DFT results

According to r²SCAN+D3(BJ), C₁₄H₁₂N₂O₄ [P1̄, no. 2] (+1.6% biaxial strain in the (001) plane) has a mean atomic volume of 9.2 Å3/atom. Experiment gives unstrained C14H12N2O4 (P-1) a volume of 9.71 Å³/atom (173 K, diffraction).
According to PET-OMAD-S (machine-learned potential), Hf₃Nb₃Pt₂ [Pmm2, no. 25] (-4.5% uniaxial strain along [010], other dimensions held) has an E_strain of 35.68 meV/atom and an applied uniaxial stress (σ > 0 for tension) of -14.97 GPa.
According to r²SCAN+SOC, CrNbF6 [P4/mmm] (spins ferromagnetic) has a net spin moment of 0.20 Bohr magnetons per atom.
At the MACE-MPA-0 (machine-learned potential) level, SnSi₇C₂ [Cm, no. 8] shows a frequency of the lowest Γ-point optical mode (negative values denote imaginary frequencies) of 97.57 cm^-1.